{"formula": "epsilon-In₂S₃", "case": "biaxial ε∥ = -3%, (112̄0) plane", "measured": "unstrained In2S3 (tetragonal defect spinel, I41/amd): highest zone-centre phonon = 367 cm⁻¹ (Raman scattering)", "xc": "HSE06", "remark": "without LO-TO splitting", "ω_max(Γ) [cm^-1]": 365}
{"formula": "NbSnS₂Se₂", "sg": "P3̄m1, no. 164", "case": "biaxial ε∥ = +1.2%, (0001) plane", "xc": "rVV10", "remark": "without LO-TO splitting", "ω_max(Γ) [cm^-1]": 328}
{"formula": "1T-PdSe₂", "case": "P = 10 GPa", "measured": "PdSe2 (orthorhombic puckered pentagonal layered, Pbca) at ambient pressure: highest zone-centre phonon = 271.5 cm⁻¹ (300 K, Raman)", "xc": "r²SCAN", "remark": "without LO-TO splitting", "ω_max(Γ) [cm^-1]": 242}
{"formula": "Cs₂AgI", "sg": "R3m, no. 160", "xc": "PBEsol", "remark": "without LO-TO splitting", "ω_max(Γ) [cm^-1]": 66}
{"formula": "Rb₄TlF₅", "sg": "I4, no. 79", "xc": "r²SCAN", "remark": "without LO-TO splitting", "ω_max(Γ) [cm^-1]": 209}
{"formula": "Hg₂MgZn₃S₆", "sg": "Cm, no. 8", "case": "applied [001]–[010] shear of +6.75%", "xc": "HSE06", "remark": "without LO-TO splitting", "ω_max(Γ) [cm^-1]": 358}
{"formula": "CsPSSe₂", "sg": "Immm, no. 71", "case": "under uniaxial strain of +0.8% in the [100] direction", "xc": "r²SCAN", "remark": "without LO-TO splitting", "ω_max(Γ) [cm^-1]": 517}
{"formula": "Pb₃Nb₂O₈", "sg": "R3̄m, no. 166", "xc": "MACE-MPA-0 (machine-learned potential)", "remark": "without LO-TO splitting", "ω_max(Γ) [cm^-1]": 816}
{"formula": "Ga2Al3N5", "sg": "I4/mmm", "xc": "PBEsol", "remark": "without LO-TO splitting", "ω_max(Γ) [cm^-1]": 763}
{"formula": "InGaAsP", "sg": "P4̄m2, no. 115", "case": "uniaxial strain ∥ [001]: +1.5%, transverse dimensions constant", "xc": "r²SCAN", "remark": "without LO-TO splitting", "ω_max(Γ) [cm^-1]": 343}
{"formula": "Sc₂RhAu", "sg": "P4/mmm, no. 123", "xc": "HSE06", "remark": "without LO-TO splitting", "ω_max(Γ) [cm^-1]": 284}
{"formula": "MgSbO₃", "sg": "R3̄, no. 148", "case": "constrained to the MgBiO₃ lattice", "xc": "PBEsol", "remark": "without LO-TO splitting", "ω_max(Γ) [cm^-1]": 544}